Calculated properties

When perovskite BaZrS3 ((010) biaxial strain, ε∥ = -4.5%, ε⊥ = 0) is calculated with HSE06@PBE, the calculated direct band gap is 1.800 eV. When unstrained BaZrS3 (distorted perovskite, Pnma) is measured, the band gap is 1.81 eV (ceramic, 300 K, photoluminescence).
When trigonal VHf2Se6 in No. 164 is calculated with DFT (LDA), the calculated bandgap is 0.00 eV.
We ran LAK on tetragonal PdFeGaAl in No. 99 (remark: doubtful: it includes the strain energy of another functional's geometry) and found that its formation energy from the elements is -0.21 eV per atom.
When Cu in Cmcm is calculated with WC (remark: doubtful: it includes the strain energy of another functional's geometry), the relative energy E_rel (reference: I4/mmm structure) is 114.7 meV atom⁻¹.
We ran r2SCAN+rVV10 on PbCdSSe in R3m (-1.5% biaxial strain in the (0001) plane) (remark: doubtful) and found that its electron effective mass m* is 0.31 m0.
When monoclinic Cd2Zn2Se3Te in No. 8 (under biaxial strain of -1.5% in the (001) plane) is calculated with DFT-PBEsol, the strain-induced change in total energy is 2.835 meV atom⁻¹ and the average in-plane stress (tensile positive) is -1.094 GPa.
When orthorhombic WMo3S8 in No. 44 is calculated with MACE-MPA-0+D3(BJ) (machine-learned potential), the lowest optical phonon frequency at Γ (imaginary shown as negative) is 22.52 cm⁻¹.
When tetragonal LuSi2NbO8 in No. 119 (under biaxial strain of +3% in the (001) plane) is calculated with SevenNet-l3i5+D3(BJ) (machine-learned potential), the V/N is 11.4 Å³ per atom.
When SiC in Cm is calculated with GFN1-xTB (tight binding), the V/N is 11.5 Å³ per atom. Experiment gives SiC (R3m) a volume of 10.33 Å³/atom (diffraction).
We ran DFT-PBEsol on orthorhombic RuNiAl2 in No. 65 (uniaxial [100] strain of +3%) and found that its V/N is 12.7 Å³ per atom.
When rhombohedral Y3Sc2Al2N7 in No. 160 is calculated with DFT-PBE, the unit-cell edge length a is 3.250 Å, the lattice parameter c is 55.16 Å, the mass per unit volume is 5.021 g/cm^3, the average nearest-neighbor distance ⟨dNN⟩ is 2.266 Å, the minimum distance from Y to its nearest neighbors is 2.366 Å and the longest Y bond length in the first coordination shell is 2.379 Å.
We ran PET-OMat-S (machine-learned potential) on cubic Laves phase SrPd2 (remark: without LO-TO splitting) and found that its maximum zone-center phonon frequency (no LO-TO splitting) is 198 cm⁻¹.
We ran DFT-PBE on cubic AlN in No. 216 (under biaxial strain of +0.8% in the (110) plane) and found that its strain-induced change in total energy is 1.809 meV atom⁻¹ and its average in-plane stress (tensile positive) is 3.495 GPa.
We ran HSE06@PBE on Hg3SO6 in P3121 and found that its calculated bandgap is 2.04 eV.
When rhombohedral Mg2GeSiO6 in No. 146 (under biaxial strain of +1% in the (0001) plane) is calculated with DFT-HSE06, the calculated direct band gap is 6.332 eV.
When orthorhombic SbGaS2Te in No. 44 is calculated with DFT-PBEsol, the formation energy from the elements is -0.16 eV per atom.
When Hf2ZrTiO8 in Pm (-2.4% biaxial strain in the (001) plane) is calculated with DFT-PBEsol, the electron effective mass m* is 3.84 m0.
When CuScSe2 in I-42d is calculated with DFT-PBEsol (remark: doubtful: it includes the strain energy of another functional's geometry), the formation energy from the elements is -0.92 eV per atom.
We ran HSE06@PBE on beta-GaS in No. 194 (under biaxial strain of +3% in the (0001) plane) and found that its calculated direct band gap is 1.780 eV. In experiments on unstrained GaS (hexagonal layered, P63/mmc), the smallest direct gap is 3.1 eV.
When cubic MnAl in No. 221 is calculated with PBE+SOC, the magnetic moment per atom is 0.92 μB/atom.
When hexagonal Lu2GaAlO6 in No. 187 is calculated with PBE0@PBE, the calculated bandgap is 5.67 eV.
We ran DFT-PBEsol on a sheet of ZnSnBr6 (+1% biaxial strain in its plane) and found that its average nearest-neighbor distance ⟨dNN⟩ is 2.610 Å, its distance between the outermost atomic planes is 3.011 Å, its minimum distance from Sn to its nearest neighbors is 2.628 Å and its longest Sn bond length in the first coordination shell is 2.628 Å.
When orthorhombic ZrTiO4 in No. 65 (shear strain of +2.25% between the [100] and [001] directions) is calculated with CHGNet 0.3.0 (machine-learned potential), the strain-induced change in total energy is 1.948 meV atom⁻¹ and the stress in shear is 2.319 GPa.
We ran DFT-r2SCAN on rhombohedral TiIn3O6 in No. 146 (remark: doubtful: it includes the strain energy of another functional's geometry) and found that its formation energy from the elements is -2.13 eV per atom.